Computed values

Within HSE06 with spin-orbit coupling, LiBa2NpO6 (Fm-3m) is found to have a HSE06 band gap including spin-orbit coupling of 2.61 eV, a HSE06 spin-splitting energy ΔE at the VBM of 0.000 meV, a HSE06 valence-band-edge Rashba constant of 0.00 eV Å, a HSE06 spin-splitting energy ΔE at the CBM of 0.000 meV, a Rashba parameter at the conduction band minimum (HSE06) of 0.00 eV Å and a valley splitting at the valence band maximum (HSE06) of 0.000 meV.
Within HSE06 with spin-orbit coupling, SrCaPb (Pnma) is found to have a HSE06 band gap including spin-orbit coupling of 0.44 eV, a HSE06 spin-splitting energy ΔE at the VBM of 0.000 meV, a HSE06 valence-band-edge Rashba constant of 0.00 eV Å, a HSE06 spin-splitting energy ΔE at the CBM of 0.000 meV, a Rashba parameter at the conduction band minimum (HSE06) of 0.00 eV Å and a valley splitting at the valence band maximum (HSE06) of 0.000 meV.
Within HSE06 with spin-orbit coupling, CsInBr4 (I-4) is found to have a HSE06 band gap including spin-orbit coupling of 4.13 eV, a HSE06 valence-band split-off energy of 0.549 eV, a HSE06 spin-splitting energy ΔE at the VBM of 2 meV, a HSE06 valence-band-edge Rashba constant of 0.06 eV Å, a HSE06 VB-edge uniaxial spin fraction of 50 % and an overall proportion of VBM spin polarization along one axis from HSE06 of 50 %.
Within HSE06 with spin-orbit coupling, RbNaMoO4 (Cc) is found to have a HSE06 band gap including spin-orbit coupling of 6.38 eV, a HSE06 spin-splitting energy ΔE at the VBM of 0.000 meV, a HSE06 valence-band-edge Rashba constant of 0.01 eV Å, a HSE06 spin-splitting energy ΔE at the CBM of 1 meV, a valley splitting at the valence band maximum (HSE06) of 0.000 meV and a direct–fundamental bandgap difference ΔEg in HSE06 with SOC of 0.03 eV.
Li4WO5 (I4) was studied in HSE06 with spin-orbit coupling, where its HSE06 band gap including spin-orbit coupling equals 4.81 eV, its HSE06 spin-splitting energy ΔE at the VBM equals 4 meV, its HSE06 spin-splitting energy ΔE at the CBM equals 7 meV, its Rashba parameter at the conduction band minimum (HSE06) equals 0.08 eV Å, its single-axis share of the spin texture at the conduction band minimum in HSE06 equals 86 % and its overall proportion of CBM spin polarization along one axis from HSE06 equals 45 %. Experiment gives Li4WO5 (P-1) a band gap of 4.12 eV (powder, UV-Vis diffuse reflectance).
Within HSE06 with spin-orbit coupling, Cs2GeI2Br4 (P4/mmm) is found to have a HSE06 band gap including spin-orbit coupling of 0.65 eV, a HSE06 spin-splitting energy ΔE at the VBM of 0.000 meV, a HSE06 valence-band-edge Rashba constant of 0.00 eV Å, a HSE06 spin-splitting energy ΔE at the CBM of 0.000 meV, a Rashba parameter at the conduction band minimum (HSE06) of 0.00 eV Å and a valley splitting at the valence band maximum (HSE06) of 0.000 meV.
TlSrBr3 (Pnma) was studied in HSE06 with spin-orbit coupling, where its HSE06 band gap including spin-orbit coupling equals 4.30 eV, its HSE06 spin-splitting energy ΔE at the VBM equals 0.000 meV, its HSE06 valence-band-edge Rashba constant equals 0.00 eV Å, its HSE06 spin-splitting energy ΔE at the CBM equals 0.000 meV, its Rashba parameter at the conduction band minimum (HSE06) equals 0.00 eV Å and its valley splitting at the valence band maximum (HSE06) equals 0.000 meV.
Within HSE06 with spin-orbit coupling, CsTlSn2Se6 (P1) is found to have a HSE06 band gap including spin-orbit coupling of 1.97 eV, a HSE06 spin-splitting energy ΔE at the VBM of 15 meV, a HSE06 valence-band-edge Rashba constant of 0.27 eV Å, a HSE06 VB-edge uniaxial spin fraction of 83 %, an overall proportion of VBM spin polarization along one axis from HSE06 of 74 % and a HSE06 spin-splitting energy ΔE at the CBM of 0.000 meV.
defect chalcopyrite CdIn2Te4 was studied in HSE06 with spin-orbit coupling, where its HSE06 band gap including spin-orbit coupling equals 1.40 eV, its HSE06 valence-band split-off energy equals 0.912 eV, its HSE06 spin-splitting energy ΔE at the VBM equals 1 meV, its HSE06 valence-band-edge Rashba constant equals 0.17 eV Å, its HSE06 spin-splitting energy ΔE at the CBM equals 1 meV and its Rashba parameter at the conduction band minimum (HSE06) equals 0.20 eV Å. As measured, CdIn2Te4 (I-4) has a band gap of 1.15 eV (293 K, indirect, unpolarized, optical absorption).
Within HSE06 with spin-orbit coupling, BaHfN2 (P4/nmm) is found to have a HSE06 band gap including spin-orbit coupling of 2.23 eV, a HSE06 spin-splitting energy ΔE at the VBM of 0.000 meV, a HSE06 valence-band-edge Rashba constant of 0.00 eV Å, a HSE06 spin-splitting energy ΔE at the CBM of 0.000 meV, a Rashba parameter at the conduction band minimum (HSE06) of 0.00 eV Å and a valley splitting at the valence band maximum (HSE06) of 0.000 meV. In experiments on it, the band gap is 2.17 eV (polycrystal, optical absorption edge).
Cu2PdCl4 (P21/c) was studied in HSE06 with spin-orbit coupling, where its HSE06 band gap including spin-orbit coupling equals 1.24 eV, its HSE06 spin-splitting energy ΔE at the VBM equals 0.000 meV, its HSE06 valence-band-edge Rashba constant equals 0.00 eV Å, its HSE06 spin-splitting energy ΔE at the CBM equals 0.000 meV, its Rashba parameter at the conduction band minimum (HSE06) equals 0.00 eV Å and its valley splitting at the valence band maximum (HSE06) equals 0.000 meV.
Ag2PdBr6 (C2/m) was studied in HSE06 with spin-orbit coupling, where its HSE06 band gap including spin-orbit coupling equals 0.51 eV, its HSE06 spin-splitting energy ΔE at the VBM equals 0.000 meV, its HSE06 valence-band-edge Rashba constant equals 0.00 eV Å, its HSE06 spin-splitting energy ΔE at the CBM equals 0.000 meV, its Rashba parameter at the conduction band minimum (HSE06) equals 0.00 eV Å and its valley splitting at the valence band maximum (HSE06) equals 0.000 meV.
ZnTe was studied in HSE06 with spin-orbit coupling, where its HSE06 band gap including spin-orbit coupling equals 2.03 eV, its HSE06 valence-band split-off energy equals 0.985 eV, its HSE06 spin-splitting energy ΔE at the VBM equals 0.000 meV, its HSE06 spin-splitting energy ΔE at the CBM equals 0.000 meV, its Rashba parameter at the conduction band minimum (HSE06) equals 0.00 eV Å and its valley splitting at the valence band maximum (HSE06) equals 0.000 meV. In the lab, it shows a band gap of 2.26 eV (bulk).
Within HSE06 with spin-orbit coupling, CuNbO3 (C2/m) is found to have a HSE06 band gap including spin-orbit coupling of 2.27 eV, a HSE06 spin-splitting energy ΔE at the VBM of 0.000 meV, a HSE06 valence-band-edge Rashba constant of 0.00 eV Å, a HSE06 spin-splitting energy ΔE at the CBM of 0.000 meV, a Rashba parameter at the conduction band minimum (HSE06) of 0.00 eV Å and a valley splitting at the valence band maximum (HSE06) of 0.000 meV. In experiments on CuNbO3 (C2/m), the band gap is 2.0 eV (monoclinic).
Within HSE06 with spin-orbit coupling, Na5Te3 (I4/m) is found to have a HSE06 band gap including spin-orbit coupling of 0.13 eV, a HSE06 spin-splitting energy ΔE at the VBM of 0.000 meV, a HSE06 valence-band-edge Rashba constant of 0.00 eV Å, a HSE06 spin-splitting energy ΔE at the CBM of 0.000 meV, a Rashba parameter at the conduction band minimum (HSE06) of 0.00 eV Å and a valley splitting at the valence band maximum (HSE06) of 0.000 meV.